Computed values

- AgCuNb2O6 (P21, monoclinic): GGA-PBEsol average volume per atom 11.4 Å³/atom
- GaPd5Pt6 (Immm, orthorhombic): r2SCAN meta-GGA average volume per atom 15.0 Å³/atom
- chalcopyrite CdGeP2 (I-42d): MS-PBEl average volume per atom 22.7 Å³/atom [measured: volume = 22.15 Å³/atom (diffraction)]
- GaInTe3 (Cc, monoclinic): GGA-PBEsol average volume per atom 32.8 Å³/atom
- S2Se2VZr (P2/m, monoclinic): rev-vdW-DF2 average volume per atom 20.9 Å³/atom
- AlLa5Mg4 (P4/mmm, tetragonal): PET-OMat-S (machine-learned potential) average volume per atom 30.4 Å³/atom
- AgAl2Ni3 (P4/mmm, tetragonal): GGA-PBEsol average volume per atom 12.3 Å³/atom
- CrMn4Nb5 (P4/mmm, tetragonal): PET-OMat-S (machine-learned potential) average volume per atom 14.6 Å³/atom
- HfLaPt2Sc (F222, orthorhombic): PET-OMat-S (machine-learned potential) average volume per atom 23.2 Å³/atom
- ZrNiIr (Imma): PET-OMat-S (machine-learned potential) average volume per atom 15.5 Å³/atom
- Zr2TiPt2Ni (P21/m): GGA-PBEsol average volume per atom 17.0 Å³/atom
- Co2MoRu10Ta3 (I4/mmm, tetragonal): r2SCAN meta-GGA average volume per atom 14.0 Å³/atom
- La2MgMnO6 (R-3, rhombohedral): r2SCAN meta-GGA average volume per atom 11.6 Å³/atom
- BaGa2Mg3 (C2/m, monoclinic): MACE-MPA-0 (machine-learned potential) average volume per atom 26.1 Å³/atom
- Al4MgSr (P6/mmm, hexagonal): vdW-DF2 average volume per atom 23.5 Å³/atom
- In3P2As (P63mc): GGA-PBEsol average volume per atom 26.3 Å³/atom
- LaIrNi2 (R3m): r2SCAN meta-GGA average volume per atom 18.9 Å³/atom
- As3PTe6 (Cm, monoclinic): vdW-DF3-opt1 average volume per atom 27.2 Å³/atom
- La2PtAs (Cmcm): SevenNet-l3i5 (machine-learned potential) average volume per atom 27.8 Å³/atom
- AgO2Rb5S (P4/mmm, tetragonal): r2SCAN meta-GGA average volume per atom 31.8 Å³/atom
- Sr2CaGa2Ge2 (Immm): PET-OMat-S (machine-learned potential) average volume per atom 27.1 Å³/atom
- KSrBi (P63/mmc): r2SCAN meta-GGA average volume per atom 37.2 Å³/atom
- As3In5P2 (I-4m2, tetragonal): GGA-PBEsol average volume per atom 27.0 Å³/atom
- Al5Co4Pt (P4/mmm, tetragonal): r2SCAN meta-GGA average volume per atom 11.9 Å³/atom
- Ge3Nb4SiW2 (Amm2, orthorhombic): HSE06 hybrid DFT average volume per atom 15.8 Å³/atom
- MgRb2Se4Zn2 (C2/m, monoclinic): HSE06 hybrid DFT average volume per atom 26.9 Å³/atom
- Sc3Y4 (I4/mmm, tetragonal): GGA-PBEsol average volume per atom 27.6 Å³/atom
- GePdSiTi2 (Pmc21, orthorhombic): HSE06 hybrid DFT average volume per atom 15.1 Å³/atom
- O4SnV (Cmmm, orthorhombic): SevenNet-0 (machine-learned potential) average volume per atom 11.4 Å³/atom
- AgCo2Sb4 (C2/m, monoclinic): GGA-PBEsol average volume per atom 19.6 Å³/atom
- In2IrO6 (P42/mnm, tetragonal): MACE-MPA-0 (machine-learned potential) average volume per atom 12.8 Å³/atom
- AgCdPS4 (C2, monoclinic): HSE06 hybrid DFT average volume per atom 24.8 Å³/atom